Computed values

## NaO (sodium oxide) (Immm, orthorhombic), biaxially strained by -1.2% in the (010) plane
GGA-PBE results
static permittivity: 5.1

## Cd3HgZn2Te6 (cadmium mercury zinc telluride) (P3m1, trigonal), at a pressure of 1.5 GPa
PET-MAD-S 1.6 (machine-learned potential) results
volume: 31.9 Å³ per atom

## AsNi2PZn2 (P4mm, tetragonal)
GGA-PBEsol results
energy of formation: -0.14 eV per atom

## AsBa2Co4P3 (Amm2, orthorhombic)
GGA-PBE results
net moment: 0.15 μB per atom

## Co-Fe compound CoFe (Pm-3m, cubic)
GGA-PBEsol results
elastic constant C12: 179.1 GPa
elastic constant C44: 144.2 GPa
largest spin moment on one atom: 2.683 μB
Poisson's ratio (Hill average): 0.302
longitudinal speed of sound in a polycrystal: 6.328 km/s
transverse speed of sound in a polycrystal: 3.371 km/s
measured: ordered moment 3.05 μB (ordered CsCl type, for Fe, approximate)

## AlAs5Ga5P (P3m1, trigonal), [1-100] axis strained by +1.5%, remaining dimensions unchanged
GFN1-xTB (tight binding) results
energy relative to the unstrained cell: 1.571 meV/atom
uniaxial stress, positive in tension: 1.459 GPa

## Ta-Ag-Al compound Ta6AgAl (Pm-3, cubic)
LDA results
volume: 16.8 Å³ per atom

## Al2AsP (R3m, rhombohedral), -0.75% uniaxial deformation along [11-20]
GGA-PBE results
energy relative to the unstrained cell: 0.464 meV/atom
uniaxial stress, positive in tension: -0.870 GPa

## Nb-Co-Al compound NbCo2Al (P4/mmm, tetragonal)
LDA results
density of states within about 0.2 eV of the Fermi level: 0.724 states/eV per atom
mean Fermi velocity: 3.817 10⁵ m/s

## PdAu3 (P-6m2)
CHGNet 0.3.0 (machine-learned potential) results
shear modulus (Hill average): 7.16 GPa
Young's modulus (Hill average): 21.05 GPa
elastic constant C11: 132.1 GPa
elastic constant C12: 119.8 GPa
elastic constant C13: 105.9 GPa
elastic constant C33: 131.7 GPa

## Ga-Bi compound GaBi (P63/mmc, hexagonal)
GGA-PBEsol results
volume: 25.6 Å³ per atom

## β-N4Si3 (P63/m, hexagonal), [0001] axis strained by +2.4%, remaining dimensions unchanged
GFN1-xTB (tight binding) results
energy relative to the unstrained cell: 7.381 meV/atom
uniaxial stress, positive in tension: 8.513 GPa

## double perovskite CrFeLa2O6 (R-3, rhombohedral)
HSE results
calculated band gap: 2.64 eV

## Zn2SeTe (P3m1), -0.5% biaxial strain in the (11-20) plane
GGA-PBEsol results
energy relative to the unstrained cell: 0.553 meV/atom
mean in-plane stress, positive in tension: -0.522 GPa

## AsGa3P2 (P3m1, trigonal)
LDA+SOC results
calculated smallest direct gap: 1.026 eV

## Ni2AsBr (P-6m2), at 10 GPa
GGA-PBEsol results
volume: 14.4 Å³ per atom

## SiGe (Pmma), +2.4% biaxial strain in the (100) plane
PW91 results
remark: without LO-TO splitting
top optical phonon: 453 cm⁻¹
measured: Si0.5Ge0.5 (diamond-type random alloy, Fd-3m): highest zone-centre phonon 490 cm⁻¹ (film, 300 K, Raman scattering)

## AlB5N4P2 (Cm)
PBE+D3 results
remark: doubtful
mean electron mass: 3.50 electron masses

## AgBS2 (I-42d, tetragonal)
GGA-PBE results
energy of formation: -0.24 eV per atom

## SrZnF4 (strontium zinc fluoride) (P4/mmm, tetragonal)
HSE06@PBE results
calculated band gap: 6.27 eV

## CuCoAl2 (P4/mmm), on the lattice of TiCoAl2
GGA-PBE results
density of states within about 0.2 eV of the Fermi level: 0.635 states/eV per atom
mean Fermi velocity: 4.301 10⁵ m/s

## Ga4As3P (P-43m)
GGA-PBE results
volume: 23.0 Å³ per atom

## Ta4WTi2C7 (tantalum tungsten titanium carbide) (Cm, monoclinic), biaxially strained by -1.6% in the (001) plane
r²SCAN results
lattice constant a: 13.42 Å
lattice constant b: 3.072 Å
lattice constant c: 7.697 Å
density: 12.23 g/cm³
mean distance to the nearest neighbour: 2.152 Å
shortest distance from Ta to its first shell of neighbours: 2.140 Å

## PbGe (F-43m), +2.25% biaxial strain in the (110) plane
LDA results
density of states within about 0.2 eV of the Fermi level: 0.209 states/eV per atom
mean Fermi velocity: 7.350 10⁵ m/s

## W2RuIrO8 (tungsten ruthenium iridium oxide) (Cmm2, orthorhombic)
revTPSS results
remark: doubtful: it includes the strain energy of another functional's geometry
energy of formation: -1.34 eV per atom

## 2H-MoTe2 (P63/mmc), +2% biaxial strain in the (0001) plane
rev-vdW-DF2 results
remark: without LO-TO splitting
top optical phonon: 281 cm⁻¹
measured: unstrained MoTe2 (P63/mmc): highest zone-centre phonon 290 cm⁻¹ (micro-Raman)

## Mn-Ag-Sn compound MnAg2Sn (Fm-3m, cubic)
LDA results
net moment: 1.01 μB per atom

## YSc2N3 (Immm)
mBJ results
calculated band gap: 1.00 eV

## Ge2O8SiSn (Cmmm, orthorhombic), -1% uniaxial deformation along [100]
GGA-PBEsol results
static permittivity: 14.5

## K2HfMoO6 (potassium hafnium molybdenum oxide) (P4/mmm, tetragonal)
GGA-PBEsol results
energy of formation: -2.50 eV per atom

## alpha-CaF2
GGA-PBE results
remark: without LO-TO splitting
top optical phonon: 307 cm⁻¹
measured: highest zone-centre phonon 323 cm⁻¹ (fluorite, single crystal, 300 K, Raman spectroscopy)

## TaMoSe4 (P-6m2)
PBE+D3(BJ) results
energy of formation: -0.73 eV per atom